Simulation summary

| compound | space group | case | lab value | functional | result |
|---|---|---|---|---|---|
| La1 O6 Ta3 | P6₃22, hexagonal | temperature: 300 | - | Boltzmann equation in PET-MAD, on a structure that the potential relaxed and DFT didn't | ratio of coherences' conductivity κC to total lattice thermal conductivity at 300 K (Boltzmann equation, machine-learned force field) 1.73 %; Γ_4ph/Γ_total of heat-carrying modes (300 K, BTE, ML potential) 5.5 %; phonon mean free path at 50% cumulative lattice thermal conductivity at 300 K (BTE, machine-learning potential) 58.6 nm; κ_lat (a axis, 300 K, MLIP-BTE) 22.56 W m-1 K-1; lattice thermal conductivity along the b axis at 300 K from the Boltzmann transport equation with a machine-learning potential 22.56 W m-1 K-1; κL along c at 300 K (MLIP-BTE) 4.88 W m-1 K-1 |
| Zn2Si5O12 | P212121 | - | - | r2SCAN meta-GGA | volume 13.4 A^3/atom |
| Fe2 O4 Pb1 | P2₁, monoclinic | - | - | r2SCAN+U | volume 15.5 A^3/atom |
| ordered W₀.₅Mo₀.₅S₄ | P1, triclinic | - | - | r2SCAN meta-GGA | ion-clamped dielectric constant 7.00 |
| Cl1 F6 Sb1 | C2/m, monoclinic | - | - | r2SCAN+rVV10 | E_form -1.91 eV per atom |
| TiGe2O6 | P42/mnm | temperature: 300 | - | Boltzmann equation in PET-MAD, on a structure that the potential relaxed and DFT didn't | ratio of coherences' conductivity κC to total lattice thermal conductivity at 300 K (Boltzmann equation, machine-learned force field) 3.75 %; Γ_4ph/Γ_total of heat-carrying modes (300 K, BTE, ML potential) 3.7 %; phonon mean free path at 50% cumulative lattice thermal conductivity at 300 K (BTE, machine-learning potential) 49.7 nm; κ_lat (a axis, 300 K, MLIP-BTE) 17.81 W m-1 K-1; lattice thermal conductivity along the b axis at 300 K from the Boltzmann transport equation with a machine-learning potential 17.81 W m-1 K-1; κL along c at 300 K (MLIP-BTE) 23.85 W m-1 K-1 |
| B4 F25 Mg2 Sb3 | P1, triclinic | - | - | r2SCAN meta-GGA | high-frequency dielectric constant ε∞ (r2SCAN) 2.22 |
| ordered Hg₀.₇₅Zn₀.₂₅S | I4̄2m, tetragonal | - | - | r2SCAN meta-GGA | compression modulus 63 GPa |
| ordered PdSb₀.₂₅As₀.₇₅ | P6̄m2, hexagonal | start: r²SCAN | - | G0W0 from r2SCAN | τe at 2 eV (G₀W₀) 6.9 fs; G0W0 electron inelastic scattering length at 2 eV 4.1 nm; quasihole lifetime at 2 eV from one-shot GW 9.5 fs; hole IMFP at 2 eV (G0W0) 4.2 nm; G0W0 electron inelastic scattering length at 5 eV 2.2 nm |
| Cs2 Mg1 Sn1 Te4 | I4̄2m, tetragonal | - | - | r2SCAN+rVV10 | volume 38.7 A^3/atom |
| Au5Sn | R32 | - | volume 17.88 Å³/atom (diffraction) | r2SCAN meta-GGA | volume 18.4 A^3/atom |
| Ba2C12HF | P-6m2 | spin-orbit: if heavy | - | r2SCAN meta-GGA | phonon contribution to the resistivity at T = 300 K along the best-conducting axis 6.68 μΩ cm; resistivity anisotropy ρ_max/ρ_min 120.25; electrical resistivity due to phonon scattering at 77 K in the Ziman approximation, using r2SCAN with any correction for spin-orbit interaction 1.50 μΩ cm; (1/ρ)(dρ/dT) of the phonon-limited resistivity at 300 K in r2SCAN with any SOC correction 0.560 % per K; τ_Drude (300 K, r2SCAN, SOC-corrected where applicable) 25.5 fs; plasma energy ħω_p calculated with r2SCAN, including any SOC shift 4.38 eV |
| F2 O2 Sn1 Zn1 | Pmma, orthorhombic | - | - | r2SCAN meta-GGA | magnetization M 0.00 μ_B/atom |
| hexagonal YAlO3 | P63/mmc | - | YAlO3 (perovskite, Pnma): density 5.35 g/cm³ (from unit-cell volume) | r2SCAN meta-GGA | density 4.63 g/cc; energy relative to competing phases 113 meV per atom; cohesive energy Ec 6.77 eV per atom |
| Cl2 Cs4 Se1 | Cmmm, orthorhombic | - | - | r2SCAN meta-GGA | high-frequency dielectric constant ε∞ (r2SCAN) 2.83 |
| NiTeS | Pnma | - | - | r2SCAN meta-GGA | current spin polarisation (positive for majority spin) 0.00 %; smallest principal value of the plasma frequency tensor 2.25 eV; ωp (maximum over directions) 3.59 eV; bulk resistivity times mean free path, ρ0λ 21.4 10⁻¹⁶ Ω m²; minimum ρλ over the transport axes 14.1 10⁻¹⁶ Ω m²; (ρλ)_max (worst axis) 32.9 10⁻¹⁶ Ω m² |